Computed values

Compound; Symmetry; Theory; Remark; Result; lab value
KZnAs; P63/mmc; r2SCAN+rVV10; without LO-TO splitting; highest zone-center phonon frequency 245 cm⁻¹; -
trechmannite AgAsS2; -; r2SCAN+rVV10; -; volume 21.3 Å³ per atom; volume 21.44 Å³/atom (diffraction)
NaPdP; P4/mmm; DFT-r2SCAN; -; volume 19.3 Å³ per atom; -
TlFeSe2; C2/m; DFT-HSE06; -; calculated least direct gap 1.92 eV; -
Sr2IrNbO6; I4/m; DFT-r2SCAN; -; electronic permittivity 6.63; -
LaRhGe; P213; DFT-r2SCAN; -; volume 22.7 Å³ per atom; -
SrCu2Ga2; I4/mmm; DFT-r2SCAN; -; volume 18.8 Å³ per atom; -
palladium trichloride (PdCl3); Immm; r2SCAN+rVV10; -; "least plasma energy over polarisations 0.72 eV; share of sunlight that a flat surface absorbs 52 %; plasmonic quality −ε1/ε2 at 633 nm 0.05; reflectance at 633 nm 51 %; share of daylight that a film 10 nm thick passes 73 %"; -